| formula | symmetry | system | measured | method | remark | result |
|---|---|---|---|---|---|---|
| Zr3V3C4 | P3m1 | - | - | optB88-vdW | - | net moment 0.2 μB per atom |
| Na2Si2Se5 | Cmcm | - | - | PET-OMat-S+D3(BJ) (machine-learned potential) | - | volume 26 Å³ per atom |
| GaAlNP | P3m1 | -1.2% [11-20] uniaxial strain | - | LDA | - | lowest optical phonon at the zone centre (negative if imaginary) 111.8 cm⁻¹ |
| Na2AgSn | P63/mmc | on the lattice of Na2MgSn | - | PBE | - | density of states within about 0.2 eV of the Fermi level 0.662 states/eV per atom |
| ZrMoN2 | P-3m1 | - | - | SevenNet-l3i5 (machine-learned potential) | - | lowest optical phonon at the zone centre (negative if imaginary) 83.20 cm⁻¹ |
| Pb3GeSSe7 | - | isolated sheet, fixed Sn3GeSSe7 cell | - | PBEsol | - | work function 5.6 eV |
| W4STe7 | Pm | - | - | HSE06@PBE | - | theoretical smallest direct gap 1.076 eV |
| rock-salt cesium chloride | - | external pressure of 3 GPa | CsCl (Fm-3m) at ambient pressure: volume 43.24 Å³/atom (diffraction) | PBE+D3(BJ) | - | volume 36 Å³ per atom |
| Li3Cd | Fm-3m | - | - | SCAN | - | volume 18 Å³ per atom |
| Ca (calcium) | Fm-3m | external pressure of 8 GPa | Ca (fcc, Fm-3m) at ambient pressure: bulk modulus 17.2 GPa (298 K, annealed) | PBEsol+D3(BJ) | - | bulk modulus 43 GPa |
| MnZnS2 | P-3m1 | - | - | r2SCAN | not the ground state; doubtful | hole mass (harmonic mean over directions) 0.406 m_e |
| RhCoAl2 | P4/mmm | - | - | MACE-MPA-0 (machine-learned potential) | - | elastic constant C44 120.8 GPa; Poisson's ratio (Hill average) 0.267; longitudinal speed of sound in a polycrystal 6.915 km/s; transverse speed of sound in a polycrystal 3.897 km/s; elastic Debye temperature 554.7 K |
| TiGeSi2O8 | Immm | - | - | rSCAN | - | mean electron mass 1.18 electron masses |
| Ga2AlN3 | P3m1 | -1.5% biaxial strain in the (0001) plane | - | SevenNet-l3i5+D3(BJ) (machine-learned potential) | - | volume 11 Å³ per atom |
| Fe7Mo | Im-3m | - | - | PBEsol | doubtful | density 8.856 g/cm³; mean distance to the nearest neighbour 2.456 Å; lattice constant a 5.673 Å; mean distance from the Mo site to its 8 nearest neighbours 2.456 Å |
| SnCSi2O8 | C2 | - | - | PBE | - | shear modulus (Hill average) 32.37 GPa; Young's modulus (Hill average) 73.95 GPa |